Task: estimate the r²SCAN+rVV10 result for PtZn (space group No. 216).
Answer: formation energy 0.43 eV/atom

Task: estimate the r²SCAN+rVV10 result for Nb2Te3SeI4 (space group No. 1).
Answer: volume 32.9 Å³/atom

Q: What does r2SCAN meta-GGA give for Ca4Al2Si2O11(31-1) surface (space group No. 5)?
A: The surface energy is 1.27 J/m2.

Q: What does r²SCANh give for Cu16B16PoSe16S15 (space group P1)?
A: The theoretical band gap is 2.16 eV.

Task: estimate the DFT (PBEsol) result for Li2CoRuSb2 (space group P-4m2).
Answer: volume 17.3 Å³/atom

Q: What does r2SCAN meta-GGA give for Cr2B (space group Fddd) (no spin)?
A: The theoretical band gap is 0.00 eV.
Experiment gives Cr2B (Fddd) a band gap of 0 eV (a metal, no gap).

Task: estimate the r2SCAN meta-GGA result for InPaO4(11-1) surface (space group No. 13).
Answer: surface energy 0.99 J/m2

Q: What does r²SCAN+rVV10 give for Ba13B66 (space group P4/mmm)?
A: The volume is 12.0 Å³/atom.